| Crystal | Symmetry | Case | Theory | Remark | Result | measured |
|---|---|---|---|---|---|---|
| Mo2ReS8W | No. 25 | - | r2SCAN+D3(BJ) | - | lattice constant a 3.164 Å; lattice constant b 12.31 Å; lattice constant c 5.503 Å; density 6.342 g/cm³; mean distance to the nearest neighbour 2.391 Å; shortest distance from Re to its first shell of neighbours 2.362 Å | - |
| AsPTa2 | No. 44 | (001) in-plane biaxial strain of -2.25%, no out-of-plane cell relaxation | DFT-PBE | - | energy relative to the unstrained cell 26.95 meV/atom; mean in-plane stress, positive in tension -11.97 GPa | - |
| TiSiO4 (titanium orthosilicate) | No. 3 | - | SevenNet-0 (machine-learned potential) | - | energy of formation -2.94 eV/atom | - |
| BCaO4V | No. 37 | - | PBE+U | - | volume 14.3 Å³/atom | - |
| KAuO2 | Cmcm | - | DFT-PBE | - | longest distance from K to its first shell of neighbours 2.916 Å | - |
| GeNi2Pt2Si3 | No. 6 | - | DFT-PBEsol | - | shortest distance from Pt to its first shell of neighbours 2.410 Å; longest distance from Pt to its first shell of neighbours 2.929 Å | - |
| MoN2Ru | No. 166 | 2 GPa | DFT-r2SCAN | - | density of states within about 0.2 eV of the Fermi level 0.719 states/eV per atom; mean Fermi velocity 4.457 10⁵ m/s | - |
| In2Si2O7 (indium disilicate) | No. 12 | 6 GPa | DFT-PBEsol | - | lattice constant a 6.574 Å; lattice constant b 8.512 Å; lattice constant c 4.678 Å; density 5.162 g/cm³; mean distance to the nearest neighbour 1.711 Å; mean distance from the Si site to its 4 nearest neighbours 1.626 Å | In2Si2O7 (C2/m): a = 6.626, b = 8.604, c = 4.707 Å (single crystal, 300 K, single-crystal X-ray diffraction, on the paper's own axes); In2Si2O7 (C2/m) at ambient pressure: density = 5112 kg/m³ |
| S4VW | No. 164 | -1% equibiaxial strain in (0001) | PBE+D3(BJ) | - | strain normal to the (0001) plane 0.382 % | - |
| O8Si2TaY | No. 119 | - | SevenNet-0 (machine-learned potential) | - | shear modulus (Hill average) 83.35 GPa; Young's modulus (Hill average) 219.3 GPa; elastic constant C11 362.9 GPa; elastic constant C12 61.00 GPa; elastic constant C13 133.5 GPa; elastic constant C33 427.4 GPa | - |
| zinc-blende gallium(III) arsenide | No. 216 | - | DFT-PBEsol | - | lattice constant a 5.660 Å; density 5.297 g/cm³; mean distance to the nearest neighbour 2.451 Å; shortest distance from As to its first shell of neighbours 2.451 Å; longest distance from As to its first shell of neighbours 2.451 Å | a = 5.63 Å (zinc blende), density = 5.32 g/cm³ (cubic, 298 K) |
| Sb | P63/mmc | - | DFT-r2SCAN | doubtful | density 7.471 g/cm³ | Sb (α, R-3m): density = 6697 kg/m³ (298 K) |
| AlInN2 | No. 160 | - | DFT-PBE | - | bulk modulus 150 GPa | - |
| HgS3Se2Zn4 | No. 8 | - | PET-MAD-S 1.6 (machine-learned potential) | - | energy of formation -0.78 eV/atom | - |
| AlGaN2 | No. 160 | - | GW (G0W0@PBEsol) | - | computed smallest direct gap 3.865 eV | - |
| MgHf2O5 | Cmcm | - | DFT-PBEsol | - | bulk modulus 161 GPa | - |
| As2GeOSi | No. 9 | -1.2% equibiaxial strain in (100) | HSE06@PBE | doubtful: the step to a band edge, which was taken from another method's bands, may not hold here | computed band gap 1.25 eV | - |
| zinc-blende gallium(III) phosphide | No. 216 | - | DFT-r2SCAN | - | Poisson's ratio (Hill average) 0.233; Vickers hardness (empirical estimate) 8.670 GPa; longitudinal speed of sound in a polycrystal 6.319 km/s; transverse speed of sound in a polycrystal 3.726 km/s; elastic Debye temperature 451.2 K | Poisson's ratio = 0.31 (single crystal), Knoop hardness = 9.5 GPa, longitudinal speed of sound = 6.32 km/s (298 K), transverse speed of sound = 3.75 km/s, Debye temperature = 446 K (300 K) |
| Ag4CuPdSn2 | No. 6 | - | DFT-r2SCAN | - | density of states within about 0.2 eV of the Fermi level 0.290 states/eV per atom | - |
| A15 Nb3Pt | - | -1.5% equibiaxial strain in (111) | DFT-r2SCAN | - | density of states within about 0.2 eV of the Fermi level 1.161 states/eV per atom; energy relative to the unstrained cell 7.181 meV/atom; mean in-plane stress, positive in tension -4.400 GPa | - |
| Cs2Pt3S2Se2 | No. 42 | - | DFT-PBEsol | without LO-TO splitting | top optical phonon 348 cm-1 | - |
| Ge2O5Y2 | No. 164 | - | DFT (LDA) | - | hole mass (harmonic mean over directions) 1.559 m_e | - |
| MoSeTe | C2/m | - | BLYP | doubtful: it includes the strain energy of another functional's geometry | energy of formation -0.36 eV/atom | - |
| HfTi2Nb3N6 | C2/m | -1% uniaxial strain along [001] | DFT-PBEsol | - | longest distance from Nb to its first shell of neighbours 2.265 Å; mean transverse strain 0.303 % | - |